First-principles data

1. Nb₂Se₃ in P2₁/m, No. 11, +1.2% biaxial strain in the (100) plane: DFT-r2SCAN volume per atom 21.0 Å3/atom [observed: unstrained Nb2Se3 (P21/m): volume = 20.02 Å³/atom (diffraction)]
2. Zr₂PdCu₃Al₂ in P3m1, No. 156: EAM (force field) volume per atom 16.5 Å3/atom
3. Tl₂Ti₂O₇ in C2/m, No. 12: DFT-HSE06 volume per atom 14.5 Å3/atom
4. Mg₂In₃MnS₈ in R3̄m, No. 166, at 1.5 GPa: CHGNet 0.3.0 (machine-learned potential) volume per atom 21.6 Å3/atom
5. C₆N₁₂O₁₆ in P2₁/c, No. 14, at 2 GPa: HSE06+D3 volume per atom 10.8 Å3/atom [observed: C6N12O16 (P21/c) at ambient pressure: volume = 12.14 Å³/atom (298 K, diffraction)]
6. Pb3GeSe4 in R-3m: rVV10 volume per atom 30.9 Å3/atom
7. Al₄SnGeTe₂ in I4̄, No. 82: MACE-MPA-0 (machine-learned potential) volume per atom 28.9 Å3/atom
8. C₁₄H₈S₆ in P2₁/c, No. 14, at 3 GPa: r²SCAN+D3(BJ) volume per atom 11.1 Å3/atom [observed: C14H8S6 (P21/c) at ambient pressure: volume = 13.42 Å³/atom (298 K, diffraction)]
9. Co₂B₃ in P6₃/mmc, No. 194: DFT-PBEsol volume per atom 7.9 Å3/atom
10. CrIr₇ in Fm3̄m, No. 225, -1.5% biaxial strain in the (111) plane: DFT-HSE06 volume per atom 13.6 Å3/atom
11. PtPd₅Ni₆ in Pmm2, No. 25: MACE-MPA-0 (machine-learned potential) volume per atom 13.4 Å3/atom
12. ScRhGaAl4 in P4/mmm: DFT-r2SCAN volume per atom 16.8 Å3/atom